- rock-salt ScBi: PET-OMAD-S (machine-learned potential) bulk modulus B 59 GPa
- sulvanite-type Cu3NbTe4: PET-OMAD-S (machine-learned potential) bulk modulus B 34 GPa
- ordered Ge0.125Si0.875 (space group R3m): PBEsol bulk modulus B 91 GPa
- TiSiRu2 (space group P4/mmm): PBEsol bulk modulus B 264 GPa
- rock-salt CaS: PBEsol bulk modulus B 62 GPa; vs experiment: bulk modulus = 64 GPa
- ScInAlN3 (space group P3m1): PBEsol bulk modulus B 213 GPa
- ZnTe (space group F-43m): PBEsol bulk modulus B 52 GPa; vs experiment: bulk modulus = 51 GPa (cubic ZnS type, mean cation polyhedral modulus, equals crystal's by symmetry)
- brucite-type H2CdO2, -0.8% biaxial strain in the (0001) plane: PBE+D3(BJ) bulk modulus B 49 GPa; vs experiment: unstrained H2CdO2 (P-3m1): bulk modulus = 37.6 GPa (powder, 300 K, X-ray diffraction in a diamond anvil cell)
- Al3GaP4 (space group P-43m): PBEsol bulk modulus B 87 GPa
- CuAu-ordered GaAlAs2 (space group P-4m2): PBEsol bulk modulus B 71 GPa
- HfSiC2 (space group P-4m2): PBEsol bulk modulus B 176 GPa
- ordered InP0.5As0.5 (space group P-4m2): PBEsol bulk modulus B 61 GPa
- diamond-cubic Ge, at 1.5 GPa: PET-OMAD-S (machine-learned potential) bulk modulus B 71 GPa; vs experiment: Ge (diamond structure, Fd-3m) at ambient pressure: bulk modulus = 77 GPa (single crystal)
- B2 HfOs: PET-OMAD-S (machine-learned potential) bulk modulus B 217 GPa
- Ga2AlP2N (space group I-4m2): PBEsol bulk modulus B 105 GPa
- L10 AuCu (space group P4/mmm), at 9 GPa: PET-OMAD-S (machine-learned potential) bulk modulus B 204 GPa; vs experiment: AuCu (alloy, Fm-3m) at ambient pressure: bulk modulus = 163 GPa ((C11+2C12)/3 from measured elastic constants)